Within r2SCAN+rVV10, FeTl2BiO6 in R3 (remark: not the ground state) is found to have a net magnetic moment μ of 0.50 μB/atom.
CaSe2 in Pnnm was studied in PET-OMAD-S (machine-learned potential), where its average volume per atom equals 28.3 Å³/atom.
Within PBEsol, BiGaSe4 in Cmmm is found to have an average volume per atom of 26.8 Å³/atom.
TlIF6 in R-3m was studied in PBEsol, where its formation enthalpy equals -1.68 eV atom⁻¹.
rock-salt HfC in Fm-3m was studied in r2SCAN, where its average volume per atom equals 12.4 Å³/atom.
Ti3SnC2Se2 in P3m1 was studied in MS-PBEl, where its mean density of states in a window of roughly ±0.2 eV centred on E_F equals 0.343 states/eV per atom.
Ag3BrI2 in Imm2 was studied in PET-OMat-S (machine-learned potential), where its average volume per atom equals 34.7 Å³/atom.
Within SCAN, Al4CuZnO8 in F-43m is found to have a net magnetic moment μ of 0.07 μB/atom.
Al6Cu3Ag in P3m1 was studied in SevenNet-0 (machine-learned potential), where its G_Hill equals 11.36 GPa, its Young's modulus E in the Hill approximation equals 32.83 GPa, its C11 equals 126.1 GPa, its C12 equals 96.68 GPa, its C13 equals 78.84 GPa and its C33 equals 127.1 GPa.
Within revTPSS, AlB2N3 in C2/m (under 1 GPa pressure) (remark: doubtful) is found to have a directional harmonic mean hole mass ⟨1/m_h*⟩⁻¹ of 1.010 m0.
C3H9ClSi in P21/m was studied in SCAN, where its calculated band-gap energy equals 6.37 eV.
MgCd5Te5S in Cm (keeping the Ca5MgTe5S lattice) was studied in PBEsol, where its calculated minimum direct band gap equals 0.265 eV.
TlAsP2O6 in P21 was studied in PBEsol, where its directional harmonic mean hole mass ⟨1/m_h*⟩⁻¹ equals 2.621 m0.
CoYC in P42/mmc was studied in r2SCAN+rVV10, where its mean density of states in a window of roughly ±0.2 eV centred on E_F equals 0.451 states/eV per atom, its spin polarization around the Fermi energy equals -21.80 % and its maximum site-projected spin moment equals 1.224 μ_B.
Zn4CsN2As in P4/mmm was studied in PET-OMat-S (machine-learned potential) (remark: without LO-TO splitting), where its highest Γ-point phonon frequency equals 372 cm-1.
Within HSE06, Nb2LiKS6 in R3 is found to have a calculated minimum direct band gap of 2.118 eV.
Ga2Ti6O in Fm-3m was studied in HSE06, where its formation enthalpy equals -0.92 eV atom⁻¹.
Within HSE06, NaAg2AlF6 in Fm-3m (at 1.5 GPa) is found to have a calculated band-gap energy of 4.38 eV.
Within rev-vdW-DF2, Ti2MoTe6 in P-6m2 is found to have an average volume per atom of 27.2 Å³/atom.
Within rev-vdW-DF2, Ni3Pt3Hf2 in Pmmm is found to have a calculated band-gap energy of 0.00 eV.
Within r2SCAN, AuIr3Y4 in P4/mmm (+3% [100] uniaxial strain, lateral dimensions fixed) is found to have a calculated band-gap energy of 0.00 eV.
Pd8Os in I4/mmm was studied in PET-OMat-S (machine-learned potential), where its G_Hill equals 61.54 GPa, its Young's modulus E in the Hill approximation equals 165.1 GPa, its C11 equals 274.2 GPa, its C12 equals 101.7 GPa, its C13 equals 147.2 GPa and its C33 equals 224.8 GPa.
Within r2SCAN+D4+SOC, C6Br6 in P21/c is found to have a directional harmonic mean hole mass ⟨1/m_h*⟩⁻¹ of 2.335 m0.
Within PBEsol, alpha-cesium perrhenate is found to have an average electron effective mass of 2.29 m0.
Within rVV10, PdTa2S6 in C2/m (under biaxial strain of +3% in the (100) plane) (remark: doubtful: the gap is so narrow that the bands may be crossed or inverted) is found to have a calculated minimum direct band gap of 0.440 eV.
Within r2SCAN, AlIn3YN5 in R3m is found to have a calculated band-gap energy of 0.70 eV.
Within PBEsol+DMFT, Al2PdBr4Cl2 in I4/mmm is found to have a maximum PM-phase persistent d-shell moment of 0.086 μ_B, a maximum instantaneous local moment of a d shell of 0.986 μ_B and a quasiparticle mass enhancement of 1.034.
Within SCAN+rVV10, CuSc3SiS7 in P63 (+2.25% shear, axes [1-100] and [11-20]) is found to have a calculated band-gap energy of 1.89 eV.
Within PBEsol, Ca6Al2O in Fm-3m (on the lattice of Ca6In2O) is found to have a mean density of states in a window of roughly ±0.2 eV centred on E_F of 1.082 states/eV per atom, a C11 of 30.49 GPa, a C12 of 36.60 GPa and a C44 of 32.91 GPa.
Within GAM, WMoTl2BaO8 in R3m is found to have a directional harmonic mean hole mass ⟨1/m_h*⟩⁻¹ of 1.286 m0.
Within r2SCAN, Pt3RhCa2 in R-3m is found to have a formation enthalpy of -0.92 eV atom⁻¹.
Within PBEsol, uranium oxysulfide in P4/nmm (remark: doubtful: differences from other cells or methods may come from unequal k-meshes, smearings or other settings) is found to have a maximum site-projected spin moment of 1.554 μ_B. When UOS (P4/nmm) is measured, the ordered moment is 1.9 μB (for U, 4.2 K, neutron diffraction at liquid-helium temperature).